{"formula": "MgAu4Zn2Al", "sg": "R-3m, #166", "xc": "PET-OMat-S (machine-learned potential)", "mean atomic volume [Å^3/atom]": 16.7}
{"formula": "strontium trisulfide", "sg": "P-421m, #113", "xc": "hybrid DFT (HSE06)", "mean atomic volume [Å^3/atom]": 22.5}
{"formula": "B11 TiAg", "sg": "P4/nmm, #129", "experimental value": "TiAg (P4/mmm): volume = 17.17 Å³/atom (diffraction)", "xc": "MACE-MPA-0 (machine-learned potential)", "mean atomic volume [Å^3/atom]": 17.6}
{"formula": "ordered Rb0.5Cs0.5Au2As0.5P0.5", "sg": "F222, #22", "xc": "DFT (r2SCAN)", "mean atomic volume [Å^3/atom]": 33.7}
{"formula": "RuNi4Al5", "sg": "P4/mmm", "xc": "r²SCAN+rVV10", "mean atomic volume [Å^3/atom]": 12.0}
{"formula": "MgTiN2", "sg": "R-3m", "xc": "r²SCAN+D3(BJ)-ATM", "mean atomic volume [Å^3/atom]": 9.7}
{"formula": "ZrTaTiWC4", "sg": "Cm, #8", "xc": "DFT (PBEsol)", "mean atomic volume [Å^3/atom]": 10.9}
{"formula": "zirconium tritelluride", "sg": "P21/m, #11", "experimental value": "volume = 28.95 Å³/atom (293 K, diffraction)", "xc": "rev-vdW-DF2", "mean atomic volume [Å^3/atom]": 29.1}